Computed values

compound, space group, system, method, remark, result, experiment
AlBNSb, "P-6m2, #187", -, PBE+D3, -, bulk modulus B0 64 GPa, -
Cd5ZnS5Se, P3m1, -, PBE, without LO-TO splitting, highest phonon wavenumber at q = 0 (without LO–TO splitting) 284 cm⁻¹, -
MgZnO2, Pmmn, "+3.6% uniaxial strain along [001], other dimensions held", r²SCAN, -, hole effective mass mh* harmonically averaged over directions 1.347 m₀; strain energy 11.62 meV/atom; uniaxial tensile stress (negative in compression) 10.63 GPa, -
Ga2Se3, "P6_122, #178", at 6 GPa, r²SCAN, -, electron effective mass m* 0.34 m₀, -
LaLuAl2O6, I-42m, +1% biaxial strain in the (001) plane, PBEsol, -, average volume per atom 11 Å3/atom, -
Si3P4, "P31c, #159", -, PET-MAD-S 1.6 (machine-learned potential), -, bulk modulus B0 66 GPa, -
Cd4SSeTe2, "Pm, #6", -, LDA, -, N(E) within ~0.2 eV of EF 0.259 states/eV per atom, -
W2Al, "P4_2/mnm, #136", -, r²SCAN, -, N(E) within ~0.4 eV of EF 0.491 states/eV per atom, -
ZnCdAl, "P4mm, #99", -, PBEsol, without LO-TO splitting, highest phonon wavenumber at q = 0 (without LO–TO splitting) 278 cm⁻¹, -
YSc2In3N6, "Cm, #8", -, PBE, -, electron effective mass m* 0.20 m₀, -
FeSbS4, "Cm, #8", +4.5% shear strain between [010] and [001], PBE+D3(BJ), -, net spin moment 0.0 μ_B/atom, -
t-Te, -, -, PBE, -, lattice parameter a 4.516 angstrom; cell length c 5.954 angstrom; D_calc 6.044 g cm⁻³; average nearest-neighbor distance ⟨dNN⟩ 2.891 angstrom, "a = 4.457, c = 5.929 Å (hexagonal (A8), 293 K), density = 6.24 g/cm³ (hexagonal-rhombohedral, metallic)"
Pb2Zn2S3Se, "P3m1, #156", -, BLYP, -, hole effective mass mh* harmonically averaged over directions 0.909 m₀, -
Mn6FeCu, "Pm-3, #200", -, PET-OMat-S (machine-learned potential), without LO-TO splitting, highest phonon wavenumber at q = 0 (without LO–TO splitting) 290 cm⁻¹, -
TaZrC, "P3m1, #156", -, PET-OMat-S (machine-learned potential), -, average volume per atom 15 Å3/atom, -
PdNiSi, "F-43m, #216", -, LDA, -, lowest Γ-point phonon frequency excluding acoustic modes (imaginary reported as negative) 216.6 cm⁻¹, -
Pb2SeTe, "P4/mmm, #123", "+1.5% uniaxial strain along [110], other dimensions held", PET-OMAD-S (machine-learned potential), without LO-TO splitting, highest phonon wavenumber at q = 0 (without LO–TO splitting) 82 cm⁻¹, -
In2AlP2Sb, "Imm2, #44", -1% uniaxial strain along [001], PBE0@PBE, -, computed VBM–CBM gap 1.6 eV, -
AgCuMn2Sb2, "P-4m2, #115", -, PBE, -, N(E) within ~0.2 eV of EF 0.523 states/eV per atom; maximum local spin moment 3.437 Bohr magnetons, -
YScIn2N4, "Pm, #6", "+3% biaxial strain in the (001) plane, other dimensions held", r²SCAN, doubtful, strain energy 30.28 meV/atom, -
V2O5, "P2_1/c, #14", -, PBEsol, doubtful, hole effective mass mh* harmonically averaged over directions 5.685 m₀, -
Zr2Ir, "I4/mcm, #140", +1% biaxial strain in the (001) plane, r²SCAN, -, lattice parameter a 6.569 angstrom; cell length c 5.744 angstrom; D_calc 10.04 g cm⁻³; average nearest-neighbor distance ⟨dNN⟩ 2.820 angstrom; shortest bond length from Zr to its first coordination sphere 2.820 angstrom; first-shell Zr bond distance (max.) 3.670 angstrom, "unstrained Zr2Ir (I4/mcm): a = 6.51 Å (polycrystal, powder X-ray diffraction)"
Cr2FeRuN, P4/mmm, +1% biaxial strain in the (110) plane, optB88-vdW, -, computed VBM–CBM gap 0.0 eV, -
SnSiO4, F-43m, -, r²SCAN, doubtful, hole effective mass mh* harmonically averaged over directions 2.584 m₀, -
Sc3InN4, C2/m, +2.25% biaxial strain in the (001) plane, PBE, -, electron effective mass m* 0.56 m₀, -
Ca2SrPBi, "P4/mmm, #123", -, LDA, -, lowest Γ-point phonon frequency excluding acoustic modes (imaginary reported as negative) 50.81 cm⁻¹, -
CSn3O8, "R3m, #160", -, r²SCAN, -, electron effective mass m* 0.37 m₀, -
CoZnAsCl, Cm, -, PBE+D3(BJ), not the ground state, net spin moment 0.0 μ_B/atom, -
Cd3Se3O10, "P2_1, #4", -1.5% biaxial strain in the (010) plane, PBEsol, -, strain energy 2.095 meV/atom; mean in-plane stress (negative in compression) -1.347 GPa, -
MnFePt2, "Pmmm, #47", +1.6% uniaxial strain along [010], PBEsol, -, N(E) within ~0.4 eV of EF 0.675 states/eV per atom; maximum local spin moment 3.559 Bohr magnetons, -
CdI2-type FeCl2, -, started as C2/m, LDA (VWN), -, net spin moment 1.3 μ_B/atom, "FeCl2 (R-3m): saturation moment per atom = 1.467 μB (single crystal, in a saturating field, 4.2 K, saturation magnetisation above the metamagnetic transition)"
CaAgO2, "Cmme, #67", +2.4% uniaxial strain along [001], PBEsol, -, lattice parameter a 6.765 angstrom; lattice parameter b 9.010 angstrom; cell length c 3.475 angstrom; D_calc 5.644 g cm⁻³; average nearest-neighbor distance ⟨dNN⟩ 2.187 angstrom; shortest bond length from Ag to its first coordination sphere 2.094 angstrom, -